Computed values

CNb₂ (Pnma, No. 62), uniaxial [010] strain of +1.6% / DFT-PBEsol / maximum first-shell bond length around niobium: 2.207 Å / mean transverse strain ε_trans: -0.410 %
Mg₂O₆SiSn (R3, No. 146) / MACE-MPA-0 (machine-learned potential) / V/N: 10 Å³ per atom
Cs₂CuNbSe₄ (Fddd, No. 70) / DFT-PBEsol / lattice constant a: 5.727 Å / b: 14.47 Å / lattice parameter c: 25.17 Å / D_calc: 4.702 g cm⁻³ / avg. NN distance rNN: 2.721 Å / shortest Se nearest-neighbour distance: 2.410 Å [measured: a = 5.804, b = 14.486, c = 25.418 Å (293 K, diffraction, on the paper's own axes)]
TiVWGe6 (P2) / RPBE / density of states within about 0.2 eV of the Fermi energy: 0.480 states/eV per atom
β-Pt₂Si / DFT-r2SCAN / calculated VBM–CBM gap: 0.0 eV
B₂CoMn (Pmn2₁, No. 31) / DFT (LDA) / density of states within about 0.2 eV of the Fermi energy: 0.617 states/eV per atom / spin polarisation near the Fermi level: -34.67 % / maximum local spin moment: 1.481 μB
Br₃CsCu₂ (Cmcm, No. 63), uniaxial [010] strain of +0.5% / DFT-PBEsol / harmonic average of the effective mass of holes over crystal directions: 1.620 m0 / energy relative to the unstrained structure: 0.008 meV/atom / σ_uniaxial (tensile > 0): 0.046 GPa
Cd2ZnCl6 (P-3m1), +1.5% uniaxial strain along [11-20] / r²SCAN+D3(BJ) (remark: doubtful) / harmonic average of the effective mass of holes over crystal directions: 1.647 m0
Mg₃SeTe₂ (C2/m, No. 12) / DFT-PBEsol (remark: doubtful) / average electron effective mass: 0.24 m0
hcp Cu / SevenNet-l3i5 (machine-learned potential) / V/N: 12 Å³ per atom [measured: Cu (Fm-3m): volume 11.81 Å³/atom (diffraction)]
La₃O₆Y (R3̄, No. 148), (0001)-plane biaxial strain: -2% / DFT-PBE / average electron effective mass: 0.61 m0
CuNa₄Tl₃ (P4̄m2, No. 115) / WC / density of states within about 0.2 eV of the Fermi energy: 0.394 states/eV per atom
In₂PSb (P3m1, No. 156), at 3 GPa / SevenNet-0 (machine-learned potential) / V/N: 29 Å³ per atom
AuPt₃ (Cmmm, No. 65) / DFT-PBEsol / V/N: 15 Å³ per atom
2H-SZn, (0001)-plane biaxial strain: -1% / PBEsol+D3(BJ) / energy relative to the unstrained structure: 2.280 meV/atom / average in-plane normal stress (+ tensile, − compressive): -1.677 GPa
AuGaSeTe (P3m1, No. 156), at 2 GPa / BLYP / density of states within about 0.2 eV of the Fermi energy: 0.224 states/eV per atom / average Fermi velocity: 2.811 10⁵ m/s